DFT-r2SCAN predicts that tetragonal BaZnPH in P4/nmm has a volume of 20.2 Å³/atom.

DFT-r2SCAN gives tetragonal CoAlSi2 in I-4m2 a volume of 14.2 Å³/atom.

DFT-PBE gives orthorhombic TbCuZn in Pnma a volume of 19.0 Å³/atom.

DFT-r2SCAN predicts that hexagonal NaLiS in P-62m has a volume of 17.2 Å³/atom.

PBE0 predicts that α-sodium manganese dioxide has a volume of 10.8 Å³/atom. As measured, it has a volume of 10.70 Å³/atom (diffraction).

DFT-r2SCAN gives orthorhombic Rh2CuSi in Pnma a volume of 13.1 Å³/atom.

r²SCAN+U predicts that orthorhombic cobalt(III) phosphate (CoPO4) in Pnma has a volume of 11.2 Å³/atom.

PBE0 gives KNa(N3)2 in P2/m a volume of 17.1 Å³/atom.

r²SCAN+rVV10 predicts that Zn2AlAsTe2 in P3m1 has a volume of 26.1 Å³/atom.

DFT-r2SCAN gives monoclinic beryllium metaphosphate (BeP2O6) in P2_1/c a volume of 11.6 Å³/atom. As measured, BeP2O6 (P21/c) has a volume of 11.51 Å³/atom (diffraction).

DFT-r2SCAN predicts that CsAgBr3 in P63/mmc has a volume of 32.3 Å³/atom.

r²SCAN0 gives orthorhombic cesium lithium sulfate (CsLiSO4) in Pna2_1 a volume of 16.0 Å³/atom. As measured, CsLiSO4 (Pnma) has a volume of 16.25 Å³/atom (diffraction).

DFT-r2SCAN predicts that orthorhombic Co3GeSi2 in P2_12_12_1 has a volume of 11.0 Å³/atom.

DFT-r2SCAN predicts that tetragonal uranium sesquioxide (U2O3) in P-4m2 has a volume of 14.5 Å³/atom.

r²SCAN+rVV10 gives trigonal MgMn2As2 in P-3m1 a volume of 19.2 Å³/atom.

DFT-PBE predicts that cubic barium aluminum tantalate (Ba2AlTaO6) in Fm-3m has a volume of 12.9 Å³/atom.

DFT-PBE predicts that monoclinic Cs3Cu8Se6 in C2/m has a volume of 23.2 Å³/atom. Experimentally, it has a volume of 22.98 Å³/atom (diffraction).

r²SCAN+U predicts that monoclinic ferric titanate (Fe2TiO5) in C2/c has a volume of 10.5 Å³/atom. Measurements on it find a volume of 10.43 Å³/atom (diffraction).

DFT-r2SCAN predicts that orthorhombic K2PdRuO6 in Imma has a volume of 13.7 Å³/atom.

r²SCAN+rVV10 predicts that cubic ordered CsIn0.5Ga0.5Br3 in Fm-3m has a volume of 34.3 Å³/atom.

r²SCAN+rVV10 gives rhombohedral NiTiN2 in R-3m a volume of 9.2 Å³/atom.

DFT-r2SCAN predicts that half-Heusler TiRhSb has a volume of 19.0 Å³/atom.

DFT-PBE predicts that hexagonal EuGa2 in P6/mmm has a volume of 24.0 Å³/atom. Experimentally, it has a volume of 24.63 Å³/atom (diffraction).

DFT-PBE predicts that NaCa4Sb3 in I4/mcm has a volume of 30.8 Å³/atom.